Mg5Pd (P-62m); HSE03; wavenumber of the lowest-lying optical phonon at the Brillouin zone centre (negative if imaginary): 79.33 cm^-1
rhombohedral LaAlO3 (R-3c); DFT (r2SCAN); wavenumber of the lowest-lying optical phonon at the Brillouin zone centre (negative if imaginary): 29.56 cm^-1; average κL at 300 K: 10.58 W m⁻¹ K⁻¹; κL perpendicular to c at 300 K: 9.873 W m⁻¹ K⁻¹; phonon thermal conductivity along the c-axis at 300 K: 11.98 W m⁻¹ K⁻¹; Tr(κL)/3 at 300 K with zero isotopic mass variance: 10.59 W m⁻¹ K⁻¹; vs lab value: thermal conductivity 11.5 W/(m K) (295 K, dc heated bar), thermal conductivity 9 W/(m K) (295 K)
NaLuS2 (R-3m), (0001) plane strained biaxially by +3%, remaining dimensions unchanged; DFT (r2SCAN); wavenumber of the lowest-lying optical phonon at the Brillouin zone centre (negative if imaginary): 107.9 cm^-1; mean electronic dielectric constant ε∞: 4.705; directionally averaged long-wavelength refractive index: 2.169; optical birefringence (extraordinary minus ordinary): -0.287
Ca2CoO3 (Immm); DFT (r2SCAN); wavenumber of the lowest-lying optical phonon at the Brillouin zone centre (negative if imaginary): 116.3 cm^-1
HgBe3S3Se (R3m); hybrid DFT (HSE06); wavenumber of the lowest-lying optical phonon at the Brillouin zone centre (negative if imaginary): 40.44 cm^-1
Sr2MnSnO6 (I4/m); hybrid DFT (HSE06); wavenumber of the lowest-lying optical phonon at the Brillouin zone centre (negative if imaginary): 16.49 cm^-1
K2Li2HfSe4 (C2/m); HSE12; wavenumber of the lowest-lying optical phonon at the Brillouin zone centre (negative if imaginary): 64.73 cm^-1
Ca2In2S5 (P-3m1); rVV10; wavenumber of the lowest-lying optical phonon at the Brillouin zone centre (negative if imaginary): 29.92 cm^-1